Computed values

In experiments on unstrained NiPtF6 (R-3), the volume is 12.00 Å³/atom (diffraction). At the r²SCAN+rVV10 level, NiPtF6 (R-3) (-0.75% biaxial strain in the (10-10) plane) shows an average volume per atom of 11.4 Å³ per atom.